Calculated properties

GaAlBiSb (Cc, no. 9) by PET-MAD-S 1.6 (machine-learned potential) → transverse wave speed cT in a polycrystalline solid 2.116 km s⁻¹, Debye temperature from elastic constants 223.9 K
Fe₂NiSi (F4̄3m, no. 216) by r2SCAN+rVV10 → net spin moment 1.3 μB per atom; vs measured: saturation moment per atom 1.025 μB (inverse Heusler, Hg2CuTi type, SQUID magnetometry)
SrCaIr₂Fe₂Ge₄ (C222, no. 21) by optB86b-vdW → net spin moment 0.2 μB per atom
TaZrVN₃ (P6̄, no. 174) by RPA@r2SCAN → ΔHf -1.2 eV atom⁻¹
Y₃Ru₂Pt (P4/mmm, no. 123) by LDA → electronic density of states near the Fermi level (within about 0.2 eV) 0.384 states/eV per atom
AlNbO₄ (P2/c, no. 13), (100) plane strained biaxially by +1% by SCAN0 → calculated band gap 5.8 eV
PbSe₂ (Pa3̄, no. 205), (111) plane strained biaxially by +1.2% by GFN1-xTB (tight binding) → mean atomic volume 28 Å^3/atom
graphite (C) (P6₃/mmc, no. 194), +2% [11̄00] uniaxial strain, lateral dimensions fixed by LDA → strain energy 11.46 meV/atom, applied uniaxial stress (σ > 0 for tension) 20.98 GPa
Zr₂CuH₂ (I4/mmm, no. 139) by GGA-PBEsol → lowest optical-branch frequency at the BZ center (negative for an imaginary mode) 129.3 1/cm
MgTiAuLi (F4̄3m, no. 216) by rVV10 → harmonic mean of the directional hole effective masses 1.566 m_e, GH 48.02 GPa, Young's modulus E in the Hill approximation 121.0 GPa, C11 118.0 GPa, C12 66.92 GPa
CaScSe₂ (R3̄m, no. 166) by r²SCAN → calculated density 4.425 g/cc, mean nearest-neighbor separation 2.803 Å, a-axis lattice constant 3.982 Å, c 19.92 Å, average Sc-site bond length (6 nearest neighbors) 2.769 Å
anatase TiO2 (I41/amd), +3% shear strain between [100] and [001] by GGA-PBEsol (remark: doubtful) → directionally averaged lattice thermal conductivity κL at 300 K 8.603 W m-1 K-1, c-axis lattice thermal conductivity at 300 K 5.075 W m-1 K-1, direction-averaged lattice contribution to the thermal conductivity at 300 K with every element isotopically pure 8.628 W m-1 K-1; vs measured: TiO2 (I41/amd): thermal conductivity 4.3 W/(m K) (film, 345 nm, along c, 295 K, time-domain thermoreflectance); TiO2 (anatase, I41/amd): thermal conductivity 5.7 W/(m K) (300 nm polycrystalline sputtered film, through-thickness, electrical conductivity below 3 S/m, pulsed light heating thermoreflectance)